{"compound": "β-SnS", "method": "vdW-DF-cx", "volume [Å³ per atom]": 23.3, "measured": "SnS (Pnma): volume = 24.31 Å³/atom (diffraction)"}
{"compound": "Sr8H8I5Br3", "space_group": "Pm", "method": "r2SCAN+rVV10", "volume [Å³ per atom]": 24.1}